Within r²SCAN, RuAl2 in Fddd is found to have a ratio of bulk modulus to shear modulus of 1.60, a longitudinal sound velocity of 7.35 km/s, a transverse speed of sound of 4.29 km/s, an average elastic wave velocity vm of 4.76 km/s, a Debye temperature θD of 592 K and a minimum lattice thermal conductivity κ_min of 1.5 W/mK. When it is measured, the Debye temperature is 520 K (orthorhombic TiSi2 type, ceramic, from elastic constants, ultrasonic pulse echo). CaGa₂As₂ in R-3m, rhombohedral was studied in r²SCAN, where its ratio of bulk modulus to shear modulus equals 1.40, its longitudinal sound velocity equals 5.03 km/s, its transverse speed of sound equals 3.04 km/s, its average elastic wave velocity vm equals 3.36 km/s, its Debye temperature θD equals 352 K and its minimum lattice thermal conductivity κ_min equals 0.77 W/mK. TiNiZn₃ in Pm-3m, cubic was studied in r²SCAN (remark: metallic, and in good metals electrons carry most of the heat), where its ratio of bulk modulus to shear modulus equals 1.97, its longitudinal sound velocity equals 5.54 km/s, its transverse speed of sound equals 3.05 km/s, its average elastic wave velocity vm equals 3.39 km/s, its Debye temperature θD equals 423 K and its minimum lattice thermal conductivity κ_min equals 1.1 W/mK. La₃CoIn₃Sn₂ in P-62m, hexagonal was studied in r²SCAN (remark: metallic, and in good metals electrons carry most of the heat), where its ratio of bulk modulus to shear modulus equals 1.52, its longitudinal sound velocity equals 3.95 km/s, its transverse speed of sound equals 2.34 km/s, its average elastic wave velocity vm equals 2.59 km/s, its Debye temperature θD equals 258 K and its minimum lattice thermal conductivity κ_min equals 0.54 W/mK. Ca4As2Te in Fd-3m was studied in r²SCAN+rVV10, where its ratio of bulk modulus to shear modulus equals 4.06, its longitudinal sound velocity equals 4.01 km/s, its transverse speed of sound equals 1.73 km/s, its average elastic wave velocity vm equals 1.95 km/s, its Debye temperature θD equals 178 K and its minimum lattice thermal conductivity κ_min equals 0.39 W/mK. CsEuZnSe3 in Cmcm was studied in r²SCAN+rVV10, where its ratio of bulk modulus to shear modulus equals 1.66, its longitudinal sound velocity equals 2.92 km/s, its transverse speed of sound equals 1.69 km/s, its average elastic wave velocity vm equals 1.87 km/s, its Debye temperature θD equals 178 K and its minimum lattice thermal conductivity κ_min equals 0.36 W/mK. Y₂Zn₇Ga in P-4m2, tetragonal was studied in r²SCAN (remark: metallic, and in good metals electrons carry most of the heat), where its ratio of bulk modulus to shear modulus equals 2.14, its longitudinal sound velocity equals 4.61 km/s, its transverse speed of sound equals 2.47 km/s, its average elastic wave velocity vm equals 2.76 km/s, its Debye temperature θD equals 315 K and its minimum lattice thermal conductivity κ_min equals 0.78 W/mK. Within r²SCAN+rVV10, SrCaRu in C2/m, monoclinic (remark: metallic, and in good metals electrons carry most of the heat) is found to have a ratio of bulk modulus to shear modulus of 2.02, a longitudinal sound velocity of 3.46 km/s, a transverse speed of sound of 1.89 km/s, an average elastic wave velocity vm of 2.11 km/s, a Debye temperature θD of 195 K and a minimum lattice thermal conductivity κ_min of 0.39 W/mK. Cs₂U₃O₈(TeO₃)₂ in P-1, triclinic was studied in r²SCAN, where its ratio of bulk modulus to shear modulus equals 1.52, its longitudinal sound velocity equals 2.79 km/s, its transverse speed of sound equals 1.65 km/s, its average elastic wave velocity vm equals 1.83 km/s, its Debye temperature θD equals 201 K and its minimum lattice thermal conductivity κ_min equals 0.46 W/mK. Within r²SCAN, Sr₂MgAg₇ in P-4m2, tetragonal (remark: metallic, and in good metals electrons carry most of the heat) is found to have a ratio of bulk modulus to shear modulus of 4.39, a longitudinal sound velocity of 3.21 km/s, a transverse speed of sound of 1.34 km/s, an average elastic wave velocity vm of 1.52 km/s, a Debye temperature θD of 158 K and a minimum lattice thermal conductivity κ_min of 0.40 W/mK. AgMg₂AlS₄ in I-42m, tetragonal was studied in r²SCAN, where its ratio of bulk modulus to shear modulus equals 3.01, its longitudinal sound velocity equals 5.60 km/s, its transverse speed of sound equals 2.69 km/s, its average elastic wave velocity vm equals 3.02 km/s, its Debye temperature θD equals 321 K and its minimum lattice thermal conductivity κ_min equals 0.78 W/mK. Within r²SCAN+U+rVV10, WP₅O₁₅ in P2₁/m, monoclinic is found to have a ratio of bulk modulus to shear modulus of 1.81, a longitudinal sound velocity of 4.39 km/s, a transverse speed of sound of 2.47 km/s, an average elastic wave velocity vm of 2.75 km/s, a Debye temperature θD of 342 K and a minimum lattice thermal conductivity κ_min of 0.90 W/mK. Gd₂HfO₅ in C2/c, monoclinic was studied in r²SCAN, where its ratio of bulk modulus to shear modulus equals 2.74, its longitudinal sound velocity equals 5.00 km/s, its transverse speed of sound equals 2.48 km/s, its average elastic wave velocity vm equals 2.78 km/s, its Debye temperature θD equals 340 K and its minimum lattice thermal conductivity κ_min equals 0.93 W/mK. Within r²SCAN, La₂Mg₁₆Ag in R3m, rhombohedral (remark: metallic, and in good metals electrons carry most of the heat) is found to have a ratio of bulk modulus to shear modulus of 1.50, a longitudinal sound velocity of 5.28 km/s, a transverse speed of sound of 3.14 km/s, an average elastic wave velocity vm of 3.47 km/s, a Debye temperature θD of 357 K and a minimum lattice thermal conductivity κ_min of 0.77 W/mK. Ti₂NbAs₂ in P4/mbm, tetragonal was studied in r²SCAN (remark: metallic, and in good metals electrons carry most of the heat), where its ratio of bulk modulus to shear modulus equals 2.33, its longitudinal sound velocity equals 5.90 km/s, its transverse speed of sound equals 3.08 km/s, its average elastic wave velocity vm equals 3.45 km/s, its Debye temperature θD equals 405 K and its minimum lattice thermal conductivity κ_min equals 1.0 W/mK. SrCaAu₄Sn₂ in R-3m, rhombohedral was studied in r²SCAN (remark: metallic, and in good metals electrons carry most of the heat), where its ratio of bulk modulus to shear modulus equals 3.78, its longitudinal sound velocity equals 2.53 km/s, its transverse speed of sound equals 1.12 km/s, its average elastic wave velocity vm equals 1.26 km/s, its Debye temperature θD equals 132 K and its minimum lattice thermal conductivity κ_min equals 0.33 W/mK. C₈H₈Br₂ in P2₁/c, monoclinic was studied in r²SCAN+rVV10, where its ratio of bulk modulus to shear modulus equals 1.76, its longitudinal sound velocity equals 3.13 km/s, its transverse speed of sound equals 1.78 km/s, its average elastic wave velocity vm equals 1.98 km/s, its Debye temperature θD equals 264 K and its minimum lattice thermal conductivity κ_min equals 0.75 W/mK. Ba₆Ge₂O in P2₁/c, monoclinic was studied in r²SCAN, where its ratio of bulk modulus to shear modulus equals 1.88, its longitudinal sound velocity equals 2.83 km/s, its transverse speed of sound equals 1.58 km/s, its average elastic wave velocity vm equals 1.76 km/s, its Debye temperature θD equals 156 K and its minimum lattice thermal conductivity κ_min equals 0.30 W/mK. Within r²SCAN+rVV10, Ba₂MgZrSe₅ in Cmc2₁, orthorhombic is found to have a ratio of bulk modulus to shear modulus of 1.82, a longitudinal sound velocity of 3.75 km/s, a transverse speed of sound of 2.11 km/s, an average elastic wave velocity vm of 2.35 km/s, a Debye temperature θD of 229 K and a minimum lattice thermal conductivity κ_min of 0.48 W/mK. ScAu3Zn2 in P-3m1 was studied in r²SCAN (remark: metallic, and in good metals electrons carry most of the heat), where its ratio of bulk modulus to shear modulus equals 5.63, its longitudinal sound velocity equals 3.43 km/s, its transverse speed of sound equals 1.30 km/s, its average elastic wave velocity vm equals 1.47 km/s, its Debye temperature θD equals 171 K and its minimum lattice thermal conductivity κ_min equals 0.51 W/mK. SrVHTeO₆ in P2₁/c, monoclinic was studied in r²SCAN, where its ratio of bulk modulus to shear modulus equals 1.86, its longitudinal sound velocity equals 4.40 km/s, its transverse speed of sound equals 2.46 km/s, its average elastic wave velocity vm equals 2.74 km/s, its Debye temperature θD equals 337 K and its minimum lattice thermal conductivity κ_min equals 0.88 W/mK. Within r²SCAN+rVV10, SnTe2 in P63mc (remark: metallic, and in good metals electrons carry most of the heat) is found to have a ratio of bulk modulus to shear modulus of 2.67, a longitudinal sound velocity of 2.75 km/s, a transverse speed of sound of 1.37 km/s, an average elastic wave velocity vm of 1.54 km/s, a Debye temperature θD of 145 K and a minimum lattice thermal conductivity κ_min of 0.31 W/mK. TiNb4B6 in Cmmm was studied in r²SCAN (remark: metallic, and in good metals electrons carry most of the heat), where its ratio of bulk modulus to shear modulus equals 1.23, its longitudinal sound velocity equals 9.06 km/s, its transverse speed of sound equals 5.66 km/s, its average elastic wave velocity vm equals 6.23 km/s, its Debye temperature θD equals 843 K and its minimum lattice thermal conductivity κ_min equals 2.3 W/mK. Au₃NbTe₂Se₂ in Cmm2, orthorhombic was studied in r²SCAN+rVV10, where its ratio of bulk modulus to shear modulus equals 1.93, its longitudinal sound velocity equals 2.73 km/s, its transverse speed of sound equals 1.51 km/s, its average elastic wave velocity vm equals 1.69 km/s, its Debye temperature θD equals 165 K and its minimum lattice thermal conductivity κ_min equals 0.34 W/mK.